First-principles data

Calculations on PtHfO4 (space group Cmmm) with hybrid DFT (HSE06) yield a calculated energy band gap of 2.21 eV.

Calculations on rhombohedral BeGaNS (space group R3m) with HSEsol yield a calculated energy band gap of 1.04 eV.

With r2SCAN+D4, we obtain for rhombohedral CuSbTe3 (space group R3m) a calculated energy band gap of 0.00 eV.

With r2SCAN+U, we obtain for monoclinic YTiO3 (space group Cc) a calculated energy band gap of 0.92 eV. When YTiO3 (perovskite, Pnma) is measured, the band gap is 1.0 eV (Mott insulator).

Calculations on CaNd2Te4 (space group I-42d) with hybrid DFT (HSE06) (remark: 4f levels left out) yield a calculated energy band gap of 1.70 eV.

With hybrid DFT (HSE06), we obtain for monoclinic Sr2ZnSb2 (space group Pm) a calculated energy band gap of 0.00 eV.

Calculations on orthorhombic Li2O (space group Pnma) with DD-r2SCANH yield a calculated energy band gap of 9.64 eV. When Li2O (Fm-3m) is measured, the band gap is 8.0 eV.

With HSE06+D3, we obtain for hexagonal SiN (space group P6_3/mmc) a calculated energy band gap of 1.89 eV.

With hybrid DFT (HSE06), we obtain for CuAu-ordered GaAlN2 (space group P-4m2) a calculated energy band gap of 4.17 eV.

Calculations on Ge3Sb4Se9S3 (space group R3c) with DFT (r2SCAN) yield a calculated energy band gap of 1.49 eV.

Calculations on tetragonal CdBe2Te3 (space group P4_2/mnm) with r2SCAN+rVV10 yield a calculated energy band gap of 2.14 eV.

Calculations on rhombohedral CaAgTiNbO6 (space group R3) with DFT (r2SCAN) yield a calculated energy band gap of 2.32 eV.

Calculations on orthorhombic ZnPt2O5 (space group Pmn2_1) with hybrid DFT (HSE06) yield a calculated energy band gap of 2.05 eV.

Calculations on wurtz-stannite AgCd2GaS4 with HSE06+D3 yield a calculated energy band gap of 2.32 eV. In experiments on it, the optical gap is 2.15 eV (orthorhombic, 300 K).

With hybrid DFT (HSE06), we obtain for InAlTe2 (space group I4/mcm) a calculated energy band gap of 0.20 eV.

With SCAN, we obtain for orthorhombic La2RuIrO7 (space group Imma) a calculated energy band gap of 0.15 eV.

Calculations on rhombohedral SnBi (space group R3m) with hybrid DFT (HSE06) yield a calculated energy band gap of 0.00 eV.

With r2SCANh, we obtain for TiGeWO6 (space group Cmmm) a calculated energy band gap of 0.98 eV.

Calculations on orthorhombic Rb2BaGeTe4 (space group P2_12_12_1) with hybrid DFT (HSE06) yield a calculated energy band gap of 1.87 eV.

With DFT (r2SCAN), we obtain for tetragonal MgTiN2 (space group I4_1/amd) a calculated energy band gap of 0.12 eV.

Calculations on Pb2ThZrO6 (space group Pmma) with hybrid DFT (HSE06) yield a calculated energy band gap of 3.47 eV.

With GW (G₀W₀@r2SCAN), we obtain for monoclinic Na2TiOS2 (space group P2_1/c) a calculated energy band gap of 4.53 eV.

Calculations on CaCdSiS4 (space group Ama2) with r2SCAN+rVV10 yield a calculated energy band gap of 2.88 eV.

Calculations on calcium-ferrite-type CaGa2O4 with DD-RSH-CAM with spin-orbit coupling yield a calculated energy band gap of 6.31 eV.